crystal  symmetry  system  functional  remark  computed band gap [eV]  experiment
InGa4NAs4  R3m  -  DFT-HSE06  -  0.00  -
Sn4BiP2  C2/m  -  DFT-HSE06  -  0.00  -
MgAg2SiTe4 (100) surface  I-42m  thickness t = 6.3 Å  DFT-r2SCAN  doubtful: the cells may differ in a second way, such as a distortion that only some of them made, so their differences needn't come from the stated change  2.03  -
TaRh  -  thin (001)-oriented layer, thickness ≈ 11 Å, indexed as {0001} in the underlying hexagonal cell  PBEsol+DMFT  -  0.00  -
V3Mo (110) surface  Fm-3m  thickness t = 6.4 Å  DFT-r2SCAN  -  0.00  -
Sr4In2Ga (10-11) surface  R-3m  thickness t = 4.8 Å  BEEF-vdW  -  0.00  -
BaNiSb  P213  (001) surface, 13.6 Å film  HSEsol  -  0.00  -
Sc4RhPt2Zn (10-10) surface  R-3m  thickness t = 6.6 Å  HSE12s  -  0.00  -
ordered AuInTe0.75Se1.25  P1  -  DFT-PBEsol  -  1.28  -
Y3Cu2Zn4  C2/m  -  HSE12s  -  0.00  -
ScVO4  P2/c  -  DFT-r2SCAN  -  2.22  ScVO4 (I41/amd): optical gap 3.49 eV (77 K, lowest band of the luminescence excitation spectrum)
Rb2NiAs2 (100) surface  Cmcm  thickness t = 13.5 Å  DFT-HSE06  -  0.69  -
Pt3Ag2  P-3m1  (0001) surface, 11.8 Å film  DFT-HSE06  -  0.00  -
AlBN2 (010) surface  Pc  thickness t = 16.9 Å  BLYP  -  3.02  -
V2In (110) surface  I4/mmm  thickness t = 8.9 Å  DFT-HSE06  -  0.00  -
CaRhSiN (100) surface  P4/nmm  thickness t = 7.7 Å  GAM  -  0.00  -
ordered Mg0.25Cd0.25Zn0.5Te (11-20) surface  R3m  thickness t = 8.8 Å  DFT-HSE06  -  2.65  -
La2Ni (110) surface  C2/m  thickness t = 14.0 Å  DFT-PBEsol  -  0.00  -
HfVSnS6  Cm  nanosheet, thickness 1 layer  rVV10  doubtful: the gap is so narrow that the bands may be crossed or inverted  0.12  -
BaPtZn (11-20) surface  P63/mmc  thickness t = 6.6 Å  DFT-HSE06  -  0.00  -
Ca6Pt5Au (001) surface  Immm  thickness t = 7.3 Å  DFT-HSE06  -  0.00  -
LiAl5S4Se4  P-42m  -  DFT-r2SCAN  -  2.95  -
Pd6AgAlGa  Fmm2  -  vdW-DF-cx  -  0.00  -
CsAcTe2  Cmcm  -  MS0  -  2.32  -
AlB2PAs2 (100) surface  Imm2  thickness t = 3.5 Å  HSE12s  -  2.22  -
GaBNP (11-20) surface  P3m1  thickness t = 7.9 Å  DFT-HSE06  -  2.18  -
Cu4Sn3Bi  Pmm2  -  DFT-HSE06  -  0.00  -
Li2ZnSi (0001) surface  P63/mmc  thickness t = 8.1 Å  DFT-PBEsol  -  0.00  -
Co2PtNi2Al5 (110) surface  P4/mmm  thickness t = 8.0 Å  DFT-PBEsol  -  0.00  -
ordered Hf0.25Ti2.75N4  Pm  -  DFT-HSE06  -  1.06  -
Li2O (110) surface  P42/mnm  thickness t = 9.1 Å  sX-LDA  -  3.30  bulk Li2O (Fm-3m): band gap 8.0 eV
Y2FeNiGe4  Amm2  (010) surface, 10.2 Å film  DFT-HSE06  -  0.00  -